Simulation summary

Nb2SiC (#123) by DFT-PBE -> average volume per atom 14.2 Å^3/atom
magnesium zinc oxide (MgZn6O7) (#8), under biaxial strain of +1.5% in the (001) plane by DFT-PBE -> average volume per atom 12.5 Å^3/atom
MgCuPCl (#25), pressurized to 3 GPa by PET-OMAD-S (machine-learned potential) -> average volume per atom 19.5 Å^3/atom
scandium niobium zirconium fluoride (ScNbZr2F6) (#38), pressurized to 1.5 GPa by rVV10 -> average volume per atom 14.1 Å^3/atom
pyrite-type RuS2 by PET-OMat-S (machine-learned potential) -> average volume per atom 15.0 Å^3/atom; vs expt.: volume 14.72 Å³/atom (diffraction)
MoNbN2 (P-6m2), -1.6% uniaxial strain along [0001] by PET-OMat-S (machine-learned potential) -> average volume per atom 10.4 Å^3/atom
Mg-Cu compound Mg2Cu (#180), uniaxial strain ∥ [1-100]: -2% by PET-MAD-S 1.6 (machine-learned potential) -> average volume per atom 17.6 Å^3/atom; vs expt.: unstrained Mg2Cu (Fddd): volume 18.22 Å³/atom (diffraction)
thallium telluride (Tl2Te5) (#87) by DFT-PBEsol -> average volume per atom 33.5 Å^3/atom
Hf4ZrS2Se8 (#164), pressurized to 6 GPa by PBE+D3(BJ) -> average volume per atom 21.1 Å^3/atom
AlSb (F-43m) by LAK -> average volume per atom 30.8 Å^3/atom; vs expt.: volume 28.86 Å³/atom (diffraction)
SnMoS3Se (#156) by DFT (LDA) -> average volume per atom 19.6 Å^3/atom
Mn-Cd-Zn compound Mn3CdZn2 (#65) by DFT-r2SCAN (remark: doubtful) -> average volume per atom 15.6 Å^3/atom
CuAu-ordered GaAlAs2 (P-4m2), -2% biaxial strain in the (001) plane by SCAN -> average volume per atom 22.3 Å^3/atom
Be (P63/mmc), -1.6% biaxial strain in the (0001) plane by DFT-PBEsol -> average volume per atom 7.6 Å^3/atom; vs expt.: unstrained Be (P63/mmc): volume 8.11 Å³/atom (diffraction)
Nb2CN (R-3m) by AM05 -> average volume per atom 10.9 Å^3/atom
Na2GeO3 (#36) by PET-OMat-S (machine-learned potential) -> average volume per atom 14.4 Å^3/atom; vs expt.: volume 13.78 Å³/atom (diffraction)